formula & space group & case & method & volume [Å³/atom] & observed \\
\hline
rhombohedral Ga$_{3}$Al$_{2}$As$_{4}$Sb & R3m & - & PET-MAD-S 1.6 (machine-learned potential) & 24.1 & - \\
rock-salt indium mononitride & - & +1.6% (001) biaxial strain & GFN1-xTB (tight binding) & 14.7 & unstrained InN (P63mc): volume 15.39 Å³/atom (diffraction) \\
monoclinic PtPdSi$_{2}$ & Cc & - & DFT (PBE) & 15.2 & - \\
hexagonal ZrWN$_{2}$ & P$\bar{6}$ & - & SevenNet-l3i5 (machine-learned potential) & 11.9 & - \\
trigonal InGaPSb & P3m1 & +0.5% (0001) biaxial strain & DFT (PBE) & 28.3 & - \\
Ga2AlN2As & P3m1 & - & DFT (PBEsol) & 14.1 & - \\
WSiC2 & P3m1 & P3m1 order with 25% unlike pairs & DFT (PBEsol) & 11.5 & - \\
trigonal MgCuZn$_{4}$O$_{6}$ & P3m1 & +1.5% (0001) biaxial strain & DFT (PBE) & 12.4 & - \\
HfW2Ge3Si3 & I4mm & - & optB88-vdW & 15.6 & - \\
RhCuAl4 & P4/mmm & - & DFT (PBE) & 16.8 & - \\
cubic V$_{4}$GaS$_{8}$ & F$\bar{4}$3m & - & PET-OMat-S (machine-learned potential) & 17.7 & volume 17.34 Å³/atom (diffraction) \\
monoclinic W$_{4}$Mo & C2/m & +2.4% (100) biaxial strain & PET-OMat-S (machine-learned potential) & 16.6 & - \\
InAlAsSb & Pmm2 & +1.5% biaxial strain in the (100) plane & PET-OMAD-S (machine-learned potential) & 28.9 & - \\
Al2PSb & P3m1 & - & PET-MAD-S 1.6 (machine-learned potential) & 24.8 & - \\
trigonal TaNb$_{3}$Mo$_{2}$C$_{3}$ & P3m1 & - & DFT (r2SCAN) & 13.5 & - \\
orthorhombic ZrWO$_{5}$ & Pmm2 & - & DFT (PBE) & 14.0 & - \\